Calculated properties

niobium phosphide (Nb₄P₃) in I-43d, No. 220
functional: DFT (r2SCAN)
compression modulus: 192 GPa

intermetallic Mn₅Pd₄Ga₃ in P4/mmm, No. 123
functional: DFT (r2SCAN)
compression modulus: 122 GPa

GaF3 in R-3c
functional: DFT (r2SCAN)
compression modulus: 43 GPa
lab value: bulk modulus 28 GPa (powder, angle-dispersive X-ray diffraction up to 10 GPa)

nickel cobalt aluminum oxide (NiCoAlO₄) in I-42d, No. 122
functional: DFT (r2SCAN)
compression modulus: 228 GPa